{"compound": "NiNF", "space_group": "P-3m1", "method": "r2SCAN+rVV10", "remark": "without LO-TO splitting", "highest zone-center phonon frequency [cm⁻¹]": 1474}
{"compound": "CsIOF4", "space_group": "Pnma, orthorhombic", "method": "r2SCAN meta-GGA", "remark": "without LO-TO splitting", "highest zone-center phonon frequency [cm⁻¹]": 893}
{"compound": "In2GeS", "space_group": "I-42d", "method": "r2SCAN+rVV10", "remark": "without LO-TO splitting", "highest zone-center phonon frequency [cm⁻¹]": 251}
{"compound": "Fe2O(SO4)2", "space_group": "C2/m", "method": "r2SCAN+U", "remark": "without LO-TO splitting", "highest zone-center phonon frequency [cm⁻¹]": 1208}
{"compound": "Ti5Ge4", "space_group": "Pnma, orthorhombic", "method": "r2SCAN meta-GGA", "remark": "without LO-TO splitting", "highest zone-center phonon frequency [cm⁻¹]": 352}
{"compound": "Ca2Mo3O8", "space_group": "P-1", "method": "r2SCAN+U", "remark": "without LO-TO splitting", "highest zone-center phonon frequency [cm⁻¹]": 663}
{"compound": "KMoO2(AsO4)", "space_group": "Pnma, orthorhombic", "method": "r2SCAN meta-GGA", "remark": "without LO-TO splitting", "highest zone-center phonon frequency [cm⁻¹]": 1010}
{"compound": "Ba2V2Te2O11", "space_group": "P2_1/m, monoclinic", "method": "r2SCAN meta-GGA", "remark": "without LO-TO splitting", "highest zone-center phonon frequency [cm⁻¹]": 967}
{"compound": "SrNi(SO4)2", "space_group": "R-3, rhombohedral", "method": "r2SCAN+U", "remark": "without LO-TO splitting", "highest zone-center phonon frequency [cm⁻¹]": 1170}
{"compound": "A-type Sm2O3", "method": "r2SCAN meta-GGA", "remark": "without LO-TO splitting", "highest zone-center phonon frequency [cm⁻¹]": 482, "measured": "Sm2O3 (Ia-3): highest zone-centre phonon = 554 cm⁻¹ (powder, Raman)"}
{"compound": "InCrF4", "space_group": "C2/m", "method": "r2SCAN+U+rVV10", "remark": "without LO-TO splitting", "highest zone-center phonon frequency [cm⁻¹]": 569}
{"compound": "Na2Pt(OH)6", "space_group": "P-3, trigonal", "method": "r2SCAN+rVV10", "remark": "without LO-TO splitting", "highest zone-center phonon frequency [cm⁻¹]": 3540}
{"compound": "AlGeP", "space_group": "P3m1, trigonal", "method": "r2SCAN meta-GGA", "remark": "without LO-TO splitting", "highest zone-center phonon frequency [cm⁻¹]": 440}
{"compound": "FrSr2Ta3O10", "space_group": "P4/mmm, tetragonal", "method": "r2SCAN meta-GGA", "remark": "has imaginary modes; without LO-TO splitting", "highest zone-center phonon frequency [cm⁻¹]": 940}
{"compound": "Sb2TeS5", "space_group": "Cmcm, orthorhombic", "method": "r2SCAN+rVV10", "remark": "has imaginary modes; without LO-TO splitting", "highest zone-center phonon frequency [cm⁻¹]": 367}
{"compound": "Ca2CuZn2As3", "space_group": "P6_3/mmc, hexagonal", "method": "r2SCAN meta-GGA", "remark": "without LO-TO splitting", "highest zone-center phonon frequency [cm⁻¹]": 252}